SrHBr (P4/nmm): theory against experiment

Lattice constant a: calculated: r2SCAN 4.228 Å; PBE 4.238 Å; PBE+D3(BJ) 4.2 Å; PBEsol 4.183 Å | experiment: 4.254 Å (PbFCl type)
Volume: calculated: PBEsol+D3 20.3 Å³/atom; PBE 22.25 Å³/atom; r2SCAN 21.8 Å³/atom; r²SCAN+rVV10 21.33 Å³/atom; the RPA on the volume (on PBEsol's orbitals) 21.23 Å³/atom; PBE+D3(BJ) 21.2 Å³/atom; HSE06+D3 20.57 Å³/atom; rev-vdW-DF2 21.35 Å³/atom; PET-OMat-S (machine-learned potential) 22.37 Å³/atom; WC 21.01 Å³/atom; PET-OMAD-S (machine-learned potential) 20.81 Å³/atom; LDA 19.88 Å³/atom; PBEsol 20.83 Å³/atom | experiment: 21.99 Å³/atom (diffraction)
Lattice constant c: calculated: PBE 7.442 Å; r2SCAN 7.326 Å; PBE+D3(BJ) 7.211 Å; PBEsol 7.16 Å | experiment: 7.269 Å (powder, Guinier X-ray diffraction); 7.29 Å (PbFCl type); 7.276 Å (PbFCl type)
Density: calculated: rev-vdW-DF2 4.37 g/cm³; HSE06+D3 4.53 g/cm³; r2SCAN 4.28 g/cm³; r²SCAN+rVV10 4.37 g/cm³; PBEsol 4.468 g/cm³; PBE+D3(BJ) 4.399 g/cm³; PBE 4.187 g/cm³ | experiment: 4.22 g/cm³ (PbClF type, 298 K); 4.24 g/cm³ (PbFCl type)